We ran PBEsol on rock-salt CaS in Fm-3m (-2% uniaxial strain along [001]) and found that its bulk modulus is 65 GPa. In the lab, CaS (Fm-3m) shows a bulk modulus of 64 GPa (high-pressure equation of state).